{"formula": "CuAg6Bi2", "sg": "P-62m", "xc": "DFT-PBEsol", "remark": "doubtful: the k-mesh, or the interpolation on it, may be too coarse", "average DOS within approximately ±0.2 eV of the Fermi level [states/eV per atom]": 0.286}
{"formula": "SnMnS₄", "sg": "P2/m", "case": "ferromagnetic order", "xc": "rev-vdW-DF2", "mean atomic volume [Å3/atom]": 19.8}
{"formula": "PdMn₃Nb₂", "sg": "P6₃/mmc", "xc": "DFT-PBEsol", "average DOS within approximately ±0.4 eV of the Fermi level [states/eV per atom]": 0.987, "Hill-averaged shear modulus GH [GPa]": 104.2, "modulus of elasticity (Hill average) [GPa]": 274.9, "elastic tensor component C11 [GPa]": 408.3, "elastic tensor component C12 [GPa]": 178.2, "elastic tensor component C13 [GPa]": 178.5}
{"formula": "Mo₂NbTa₃", "sg": "I4/mmm", "case": "(001) biaxial strain, ε = +1%", "xc": "DFT (r2SCAN)", "average DOS within approximately ±0.4 eV of the Fermi level [states/eV per atom]": 0.982, "elastic strain energy [meV per atom]": 3.386, "average in-plane stress (σxx + σyy)/2 (tensile > 0) [GPa]": 3.128}
{"formula": "In₃MgRh", "sg": "Pm3̄m", "xc": "hybrid DFT (HSE06)", "remark": "doubtful: it includes the strain energy of another functional's geometry", "formation energy from the elements [eV per atom]": -0.16}
{"formula": "Sn3Si5C6Ge2", "sg": "P3m1", "xc": "r²SCAN+rVV10", "a-axis lattice constant [angstrom]": 3.285, "lattice parameter c [angstrom]": 25.57, "mass per unit volume [g cm⁻³]": 4.962, "average nearest-neighbor distance [angstrom]": 2.012}
{"formula": "Ge₃Se₂S", "sg": "Amm2", "case": "(001) biaxial strain, ε = -1.6%", "xc": "r²SCAN+rVV10", "average DOS within approximately ±0.2 eV of the Fermi level [states/eV per atom]": 0.072, "elastic strain energy [meV per atom]": 3.457, "average in-plane stress (σxx + σyy)/2 (tensile > 0) [GPa]": -1.449}
{"formula": "IrPd5", "sg": "C2/m", "case": "on the lattice of IrNi5", "xc": "DFT (r2SCAN)", "average DOS within approximately ±0.2 eV of the Fermi level [states/eV per atom]": 1.117}
{"formula": "AgAlF₆", "sg": "R3̄", "case": "uniaxial strain ε = -3% along [0001]", "xc": "DFT-PBEsol", "remark": "doubtful: the average over energy may be far from the value at the Fermi level itself, and can even change the other way", "average DOS within approximately ±0.2 eV of the Fermi level [states/eV per atom]": 1.332}
{"formula": "α-Mg₂C₃", "case": "(001) biaxial strain, ε = +2%", "xc": "rSCAN", "effective mass of electrons [m₀]": 0.47}
{"formula": "spinel In₂NiO₄", "case": "ferromagnetic order", "xc": "DFT (r2SCAN)", "formation energy from the elements [eV per atom]": -1.46}
{"formula": "2H-TaS₂", "sg": "P6₃/mmc", "xc": "r²SCAN+D3(BJ)", "remark": "doubtful: a label or description may not fit the structure that was computed", "mean atomic volume [Å3/atom]": 19.6, "observed": "volume 19.18 Å³/atom (diffraction)"}
{"formula": "Fe₃Cr", "sg": "R3̄m", "xc": "LAK", "remark": "doubtful", "magnetic moment per atom [μB/atom]": 1.52}
{"formula": "CuAuPtSc", "sg": "Pmmm", "xc": "rMS-RPBEl", "average DOS within approximately ±0.2 eV of the Fermi level [states/eV per atom]": 0.555, "mean carrier speed at the Fermi energy [10⁵ m/s]": 4.442}
{"formula": "LaFCl₂", "sg": "P6₃/mmc", "case": "(0001) biaxial strain, ε∥ = +1.6%, ε⊥ = 0", "xc": "vdW-DF-C09", "remark": "doubtful: it relaxed to a cell whose proportions differ from the given one's by over 8%", "calculated smallest direct gap [eV]": 3.946}
{"formula": "B₂AsBi", "sg": "R3m", "case": "uniaxial strain ε = +1% along [112̄0]", "xc": "DFT (r2SCAN)", "mean atomic volume [Å3/atom]": 17.2}
{"formula": "InB₃P₃As", "sg": "Cm", "xc": "PET-OMat-S (machine-learned potential)", "remark": "without LO-TO splitting", "highest-frequency Γ mode without LO–TO splitting [cm^-1]": 687}
{"formula": "γ-PbGe₄O₉", "case": "uniaxial strain ε = +1.2% along [100]", "xc": "PET-MAD-S 1.6 (machine-learned potential)", "elastic strain energy [meV per atom]": 0.747, "σ (uniaxial, tension positive) [GPa]": 1.575}
{"formula": "Co₂RuTa", "sg": "I4/mmm", "case": "(001) biaxial strain, ε = +0.8%", "xc": "DFT (LDA)", "average DOS within approximately ±0.2 eV of the Fermi level [states/eV per atom]": 0.893, "mean carrier speed at the Fermi energy [10⁵ m/s]": 2.810}
{"formula": "SnBaO₃", "sg": "P2₁/m", "xc": "DFT (LDA)", "effective mass of electrons [m₀]": 0.44, "observed": "SnBaO3 (cubic perovskite, Pm-3m): electron mass 0.19 m_e (doped, film, 300 K, FTIR free carrier absorption with Hall carrier concentration)"}
{"formula": "Zn₃Cd₂S₄Te", "sg": "R3m", "xc": "DFT-PBEsol", "remark": "without LO-TO splitting", "highest-frequency Γ mode without LO–TO splitting [cm^-1]": 329}
{"formula": "GaMn₂VO₆", "sg": "R3", "case": "(0001) biaxial strain, ε = +0.8%", "xc": "DFT (r2SCAN)", "strain perpendicular to the (0001) plane [%]": -0.743}
{"formula": "AlIn₄CuTe₈", "sg": "P4̄2m", "xc": "DFT (r2SCAN)", "mean atomic volume [Å3/atom]": 34.2}
{"formula": "In₄Cu₄Se₇S", "sg": "Imm2", "case": "uniaxial strain ε = -1.2% along [010]", "xc": "DFT-PBEsol", "mean atomic volume [Å3/atom]": 23.6}
{"formula": "hexagonal La2O3", "sg": "P-3m1", "case": "+1.2% shear strain between [0001] and [1-100]", "xc": "hybrid DFT (HSE06)", "remark": "doubtful", "direction-averaged hole mass mh (harmonic mean) [m₀]": 1.580}
{"formula": "BaSrMg2Si2", "sg": "P4mm", "case": "-3.6% uniaxial strain along [100], other dimensions held", "xc": "hybrid DFT (HSE06)", "average DOS within approximately ±0.2 eV of the Fermi level [states/eV per atom]": 0.043}
{"formula": "Ni₉PdFe₂", "sg": "P4/mmm", "xc": "DFT-PBEsol", "average DOS within approximately ±0.4 eV of the Fermi level [states/eV per atom]": 1.035, "spin polarization near EF [%]": -53.95, "highest spin moment of any atom [μ_B]": 2.788, "magnetocrystalline anisotropy energy (MAE, easy axis positive) [meV per atom]": -0.029, "MCA energy density (+ easy axis, − easy plane) [MJ/m³]": -0.425, "M_orb for the most magnetic atomic species [μ_B]": 0.051}
{"formula": "VZrTiTe₆", "sg": "Cm", "case": "using the HfZrVTe₆ cell parameters", "xc": "rVV10", "average DOS within approximately ±0.2 eV of the Fermi level [states/eV per atom]": 0.640, "spin polarization near EF [%]": 61.74, "highest spin moment of any atom [μ_B]": 1.632}
{"formula": "FeScC₂", "sg": "P4/nmm", "xc": "DFT-PBEsol", "polycrystalline transverse sound velocity [km/s]": 4.303, "Debye temperature from elastic constants [K]": 666.4}
{"formula": "SnHf₂S₄Te₂", "sg": "P3m1", "xc": "DFT (r2SCAN)", "average DOS within approximately ±0.2 eV of the Fermi level [states/eV per atom]": 0.186}
{"formula": "Ga₂PAs", "sg": "P4/mmm", "xc": "hybrid DFT (HSE06)", "calculated band gap [eV]": 0.00, "observed": "Ga2PAs (alloy, F-43m): band gap 2.0 eV (300 K)"}
{"formula": "C5H3I2N", "sg": "Fmm2", "xc": "HSE06+D3", "calculated band gap [eV]": 4.16}